Computed values

1. sphalerite-type cadmium(II) telluride: r2SCAN+rVV10 lattice constant a 6.520 Å; vs lab value: a = 6.481 Å
2. Cs4Ge(P2Se6)2 (Pca2_1, no. 29): r2SCAN+D3 lattice constant a 14.340 Å, lattice constant b 7.610 Å, lattice constant c 24.670 Å; vs lab value: a = 14.327, b = 7.62, c = 24.63 Å (293 K, diffraction, on the paper's own axes)
3. Sr2Si5N8 (Pmn21): GGA-PBEsol lattice constant a 5.706 Å, lattice constant b 6.835 Å, lattice constant c 9.341 Å
4. B1 table salt: rev-vdW-DF2 lattice constant a 5.620 Å; vs lab value: a = 5.64 Å (298 K)
5. Li2In2GeS6 (Cc): MS2 lattice constant a 12.251 Å, lattice constant b 7.138 Å, lattice constant c 12.189 Å, cell angle β 109.93 degrees; vs lab value: a = 12.165, b = 7.084, c = 12.131 Å (single crystal, 296 K, single-crystal diffraction, on the paper's own axes)
6. disilicon dinitride oxide (Cmc2_1, no. 36): GGA-PBE lattice constant a 8.962 Å, lattice constant b 5.549 Å, lattice constant c 4.896 Å; vs lab value: a = 8.872, b = 5.492, c = 4.849 Å (diffraction, on the paper's own axes)
7. AgVO2(IO3)2 (Pccn): r2SCAN+D3 lattice constant a 10.674 Å, lattice constant b 17.351 Å, lattice constant c 14.089 Å
8. Bi2Hg3S2Cl8 (C2/m): RPBE (remark: it relaxed far from the starting structure) lattice constant a 13.494 Å, lattice constant b 7.938 Å, lattice constant c 10.327 Å, cell angle β 107.87 degrees; vs lab value: a = 12.938, b = 7.383, c = 9.261 Å (on the paper's own axes)
9. RbCu2VS4 (Ama2, no. 40): vdW-DF-cx lattice constant a 7.286 Å, lattice constant b 18.074 Å, lattice constant c 5.359 Å; vs lab value: a = 7.382, b = 18.187, c = 5.413 Å (293 K, diffraction, on the paper's own axes)
10. Tl2212 (I4/mmm, no. 139): HSE lattice constant a 3.867 Å, lattice constant c 29.958 Å; vs lab value: a = 3.85, c = 29.4 Å (tetragonal, 2212)
11. Cs2HgSn3S8 (P2_12_12_1, no. 19): vdW-DF-cx lattice constant a 7.647 Å, lattice constant b 12.132 Å, lattice constant c 17.959 Å; vs lab value: a = 7.667, b = 12.341, c = 17.901 Å (293 K, diffraction, on the paper's own axes)
12. chalcopyrite manganese germanium diarsenide: r²SCAN lattice constant a 5.823 Å, lattice constant c 11.066 Å
13. dipotassium trimolybdate (C2/c, no. 15): HSEsol lattice constant a 14.037 Å, lattice constant b 7.974 Å, lattice constant c 8.782 Å, cell angle β 98.93 degrees
14. C15 LaRu2 (Fd-3m): GGA-PBE lattice constant a 7.712 Å; vs lab value: a = 7.702 Å (experimental value quoted from Compton and Matthias)
15. KNb3O8 (Cmcm): r2SCANh lattice constant a 3.787 Å, lattice constant b 21.332 Å, lattice constant c 8.935 Å; vs lab value: a = 3.799, b = 21.16, c = 8.903 Å (diffraction, on the paper's own axes)
16. USi2 (I41/amd): GGA-PBE lattice constant a 3.901 Å, lattice constant c 14.185 Å; vs lab value: a = 3.922, c = 14.154 Å
17. kesterite copper zinc tin sulfide: r2SCAN+rVV10 lattice constant a 5.391 Å, lattice constant c 10.778 Å; vs lab value: a = 5.43, c = 10.845 Å (kesterite, 300 K)
18. W5Si3-type Cr5Si3: GGA-PBEsol lattice constant a 8.984 Å, lattice constant c 4.530 Å; vs lab value: a = 9.17, c = 4.636 Å (tetragonal, X-ray diffraction)
19. praseodymium monoarsenide (Fm-3m, no. 225): HSE lattice constant a 6.079 Å; vs lab value: a = 6 Å (NaCl type (B1))
20. Rb2Cu2TiS4 (P4_2/mcm, no. 132): RPBE lattice constant a 5.753 Å, lattice constant c 13.781 Å; vs lab value: a = 5.605, c = 13.154 Å (153 K, X-ray diffraction)
21. strontium lithium aluminum nitride (P-1, no. 2): AM05 lattice constant a 5.836 Å, lattice constant b 7.472 Å, lattice constant c 9.920 Å, cell angle α 83.57 degrees, cell angle β 76.81 degrees, cell angle γ 79.56 degrees
22. chalcopyrite copper aluminium diselenide: rev-vdW-DF2 lattice constant a 5.621 Å, lattice constant c 11.099 Å; vs lab value: a = 5.617, c = 10.92 Å (chalcopyrite, 298 K)
23. yttrium hypocarbide electride: r2SCANh lattice constant a 3.619 Å, lattice constant c 18.404 Å; vs lab value: a = 3.617, c = 17.96 Å (anti-CdCl2 type)
24. Ga2Sn2S5 (Pna2_1, no. 33): GGA-PBEsol lattice constant a 12.344 Å, lattice constant b 6.203 Å, lattice constant c 10.758 Å; vs lab value: a = 12.41, b = 6.22, c = 10.88 Å (diffraction, on the paper's own axes)